First-principles data

At the GGA-PBEsol level, CaCu5-type LaCo5 (P6/mmm, no. 191) (-1% uniaxial strain parallel to [1-100]) shows a volume per atom of 13.7 Å3/atom. As measured, unstrained LaCo5 (P6/mmm) has a volume of 14.96 Å³/atom (diffraction).
According to r²SCAN, cubic CaZrO3 (Pm-3m) (at 4.5 GPa) (remark: without LO-TO splitting) has a maximum zone-center phonon frequency (no LO-TO splitting) of 648 cm-1.
At the GGA-PBEsol level, MgZnO2 (P3m1, no. 156) (-3.6% biaxial strain in (0001), no Poisson relaxation) shows a directionally averaged hole effective mass (harmonic mean) of 0.839 m₀, a strain-induced change in total energy of 33.26 meV/atom and an average of the two in-plane principal stresses (tension taken as positive) of -12.97 GPa.
According to GGA-PBEsol, SnSiGe2 (I-42d, no. 122) ((001) biaxial strain, ε = -3%) has a strain-induced change in total energy of 17.30 meV/atom and an average of the two in-plane principal stresses (tension taken as positive) of -3.839 GPa.
At the GFN1-xTB (tight binding) level, alpha-titanium (P6_3/mmc, no. 194) shows a volume per atom of 18.3 Å3/atom. Measurements on it find a volume of 17.66 Å³/atom (diffraction).
At the rSCAN level, NaScF4 (sodium tetrafluoroscandate) (P-6, no. 174) ((11-20) biaxial strain, ε = -1%) shows a calculated smallest direct gap of 6.644 eV.
According to HSE06@PBE, Ag2ZnC4N4S4 (C2/c, no. 15) (+1.5% uniaxial strain parallel to [100]) has a calculated E_gap of 4.32 eV.
At the GGA-PBEsol level, Al3PAs2 (Imm2, no. 44) (remark: doubtful) shows a me* of 0.31 m₀.
According to GGA-PBE, MgTiO3 (I4/mcm) (on the lattice of MgHfO3) has an average nearest-neighbor distance of 2.106 Å and a mean Ti-site bond distance (CN = 6) of 2.037 Å.
At the GGA-PBE level, GeSi4 (R-3m, no. 166) (+0.75% uniaxial strain parallel to [1-100]) shows a volume per atom of 21.1 Å3/atom.
At the r²SCAN level, Cu2S (dicopper sulfide) (Pn-3m, no. 224) shows a compression modulus of 72 GPa.
According to DFT-LDA, zinc-blende CdS (F-43m) has a calculated E_gap of 1.16 eV. Measurements on it find a band gap of 2.4 eV (sphalerite).